Computed values

| formula | symmetry | case | lab value | method | result |
|---|---|---|---|---|---|
| tetragonal Sc2CrIr9 | P4/mmm, No. 123 | - | - | PET-OMat-S (machine-learned potential) | lowest Γ-point phonon frequency excluding acoustic modes (imaginary reported as negative) 65.66 1/cm |
| CS2 | Pnma | at 0.5 GPa | - | rVV10 | lowest Γ-point phonon frequency excluding acoustic modes (imaginary reported as negative) 28.63 1/cm |
| orthorhombic PbNb6Se16 | Amm2, No. 38 | - | - | SevenNet-l3i5 (machine-learned potential) | lowest Γ-point phonon frequency excluding acoustic modes (imaginary reported as negative) -40.17 1/cm |
| triclinic C28H26Sn2 | P-1, No. 2 | - | - | rVV10 | lowest Γ-point phonon frequency excluding acoustic modes (imaginary reported as negative) 27.17 1/cm |
| trigonal ScSiTe3 | P-31m, No. 162 | - | - | rVV10 | lowest Γ-point phonon frequency excluding acoustic modes (imaginary reported as negative) 54.11 1/cm |
| orthorhombic Sr2Au3Ag4 | Fmmm, No. 69 | - | - | DFT-PBEsol | lowest Γ-point phonon frequency excluding acoustic modes (imaginary reported as negative) 12.53 1/cm |
| orthorhombic SrSn2Te3 | Immm, No. 71 | - | - | DFT-PBEsol | lowest Γ-point phonon frequency excluding acoustic modes (imaginary reported as negative) 20.56 1/cm |
| monoclinic Zr2CoNiSi2 | C2/m, No. 12 | - | - | PET-OMat-S (machine-learned potential) | lowest Γ-point phonon frequency excluding acoustic modes (imaginary reported as negative) 154.7 1/cm |
| monoclinic dibarium trisilicate (Ba2Si3O8) | P2_1, No. 4 | +1.5% biaxial strain in the (001) plane, other dimensions held | unstrained Ba2Si3O8 (P21/c): refractive index 1.645 (powder, at 589 nm, greatest principal value, immersion) | DFT-r2SCAN | lowest Γ-point phonon frequency excluding acoustic modes (imaginary reported as negative) 43.15 1/cm; average high-frequency dielectric constant 2.649; n_avg (long-wavelength limit, mean over directions) 1.628 |
| tetragonal ordered AlTe0.5S0.5 | P4/mmm, No. 123 | - | - | DFT (LDA) | lowest Γ-point phonon frequency excluding acoustic modes (imaginary reported as negative) -186.2 1/cm |
| orthorhombic InGaNSb | Pmmm, No. 47 | - | - | DFT-PBEsol | lowest Γ-point phonon frequency excluding acoustic modes (imaginary reported as negative) -295.7 1/cm |
| In7P3As3Sb | Imm2 | - | - | MACE-MPA-0 (machine-learned potential) | lowest Γ-point phonon frequency excluding acoustic modes (imaginary reported as negative) 33.42 1/cm |